First-principles data

Q: What does GGA-PBEsol give for SrAl2B2O7 [R32] (remark: doubtful)?
A: The direction-averaged hole mass mh (harmonic mean) is 4.843 m₀.

Task: estimate the PET-MAD-S 1.6+D3(BJ) (machine-learned potential) result for Au2GaAlS4 [I-4] (at 4.5 GPa).
Answer: cell volume per atom 19.6 Å³ per atom

Q: What does LDA give for Fe5Cu3 [I4/mmm]?
A: The magnetization M is 1.67 μ_B/atom.

Q: What does LDA give for InPbSi [P63/mmc] (at 1 GPa)?
A: The calculated Eg is 0.00 eV.

Task: estimate the GGA-PBEsol result for HfO2 [P42/nmc] (+1.5% (001) biaxial strain, out-of-plane dimension fixed).
Answer: total energy per atom referenced to zero strain 9.001 meV per atom and ⟨σ∥⟩ (tension positive) 9.091 GPa

Task: estimate the vdW-DF-cx result for HfZr3N4 [C2/m].
Answer: calculated Eg 0.00 eV

Task: estimate the GGA-PBEsol result for Ba2SrZr3O9 [Cmmm].
Answer: ρ 5.947 g cm⁻³, mean distance to the closest neighbouring atom 2.251 Å, unit-cell parameter a 5.903 Å, lattice constant b 17.69 Å, lattice parameter c 4.171 Å and average distance from the Zr site to its 6 nearest neighbors 2.086 Å

Q: What does AM05 give for CoAgCu2 [Pmm2] (uniaxial strain ∥ [001]: -0.8%)?
A: The DOS within ~0.2 eV of EF is 0.902 states/eV per atom, the Fermi velocity averaged over the Fermi surface is 2.888 10⁵ m/s, the spin polarisation near the Fermi level is -62.25 %, the maximum local spin moment is 1.506 μB, the total energy per atom referenced to zero strain is 0.427 meV per atom and the axial stress under uniaxial loading (tensile positive) is -1.223 GPa.

Task: estimate the AM05 result for YAg2 [I4/mmm].
Answer: DOS within ~0.2 eV of EF 0.428 states/eV per atom and Fermi velocity averaged over the Fermi surface 5.577 10⁵ m/s

Task: estimate the LDA result for half-Heusler TaFeSb [F-43m].
Answer: softest optical mode frequency at q = 0 (negative if unstable) 189.5 cm-1

Q: What does LDA give for Ge2SSe [P21/m] (under +1.5% shear between [100] and [010])?
A: The effective mass of electrons is 0.18 m₀.

Q: What does MACE-MPA-0 (machine-learned potential) give for CuZnO2 [P3m1]?
A: The cell volume per atom is 12.1 Å³ per atom.

Q: What does PET-OMAD-S (machine-learned potential) give for PdAu3Sn [P3m1] (biaxially strained by -0.75% in the (0001) plane)?
A: The total energy per atom referenced to zero strain is 1.051 meV per atom and the ⟨σ∥⟩ (tension positive) is -1.170 GPa.

Q: What does GGA-PBE give for B1 YS?
A: The DOS within ~0.2 eV of EF is 0.465 states/eV per atom, the Fermi velocity averaged over the Fermi surface is 8.566 10⁵ m/s, the polycrystalline shear modulus in the Voigt-Reuss-Hill approximation is 42.78 GPa, the Young's modulus E in the Hill approximation is 111.5 GPa, the C11 is 227.3 GPa and the C12 is 27.75 GPa.
When it is measured, the shear modulus is 48.88 GPa (NaCl type, polycrystal), the Young's modulus is 125.5 GPa (single crystal, isotropic average of ultrasonic single-crystal elastic constants), the C11 is 250 GPa and the C12 is 20 GPa.

Q: What does GGA-PBEsol give for K2AgSbCl6 [Fm-3m] (remark: without LO-TO splitting)?
A: The maximum zone-center phonon frequency (no LO-TO splitting) is 283 cm-1.

Q: What does GGA-PBEsol give for Ni3Fe [P2/m]?
A: The minimum nearest-neighbour distance for Ni is 2.413 Å.

Q: What does LDA give for VTiN2 [P-3m1] (remark: without LO-TO splitting)?
A: The maximum zone-center phonon frequency (no LO-TO splitting) is 629 cm-1.

Q: What does GGA-PBE give for β-Y2Si2O7 [C2/m] (-3% (100) biaxial strain, out-of-plane dimension fixed)?
A: The calculated Eg is 4.98 eV.

Q: What does r²SCAN give for W?
A: The cell volume per atom is 15.7 Å³ per atom.
In experiments on it, the volume is 15.85 Å³/atom (diffraction).

Task: estimate the LDA result for InGaAlAs3 [P3m1] (remark: doubtful: the gap is so narrow that the bands may be crossed or inverted).
Answer: calculated Eg 0.03 eV

Task: estimate the GGA-PBEsol result for Pb2SbBr [P3m1].
Answer: cell volume per atom 38.8 Å³ per atom

Q: What does GGA-PBEsol give for CuPt-ordered AlGaAs2?
A: The ρ is 4.486 g cm⁻³ and the mean distance to the closest neighbouring atom is 2.455 Å.

Q: What does MACE-MPA-0 (machine-learned potential) give for Sr2MgReS6 [I4/m] (remark: doubtful: it relaxed to a cell whose proportions differ from the given one's by over 8%; without LO-TO splitting)?
A: The maximum zone-center phonon frequency (no LO-TO splitting) is 362 cm-1.

Task: estimate the r²SCAN result for chalcopyrite ZnSnAs2 [I-42d] (at 6 GPa) (remark: without LO-TO splitting).
Answer: maximum zone-center phonon frequency (no LO-TO splitting) 274 cm-1

Task: estimate the PBE+D2 result for AlB3As4 [Imm2] (remark: doubtful: it includes the strain energy of another functional's geometry).
Answer: ΔEf 0.56 eV per atom

Task: estimate the r²SCAN result for Zr3Si2 [P4/mbm] (keeping the La3Si2 lattice).
Answer: DOS within ~0.2 eV of EF 1.110 states/eV per atom

Task: estimate the GGA-PBE result for SnWO5 [I4mm].
Answer: unit-cell parameter a 5.342 Å, lattice parameter c 9.378 Å, ρ 4.746 g cm⁻³, mean distance to the closest neighbouring atom 1.872 Å, shortest Sn nearest-neighbour distance 2.002 Å and largest Sn–ligand distance in the first coordination shell 2.025 Å

Q: What does GGA-PBEsol give for ThMn2 [P63/mmc] (spins alternating (11-20) planes)?
A: The unit-cell parameter a is 5.174 Å, the lattice parameter c is 8.408 Å, the ρ is 11.54 g cm⁻³ and the mean distance to the closest neighbouring atom is 2.695 Å.

Q: What does rev-vdW-DF2 give for Al2B2N3P [Pmm2]?
A: The ΔEf is -0.53 eV per atom.

Q: What does LDA give for Ge2Ga2Te5 [P-3m1]?
A: The DOS within ~0.2 eV of EF is 0.362 states/eV per atom.

Task: estimate the GGA-PBEsol result for Mg7La [P4/mmm] (biaxially strained by -2% in the (001) plane).
Answer: (001) out-of-plane strain 2.320 %

Task: estimate the GGA-PBE result for PbZn3SeSTe2 [Cm] (remark: doubtful).
Answer: static relative permittivity 14.6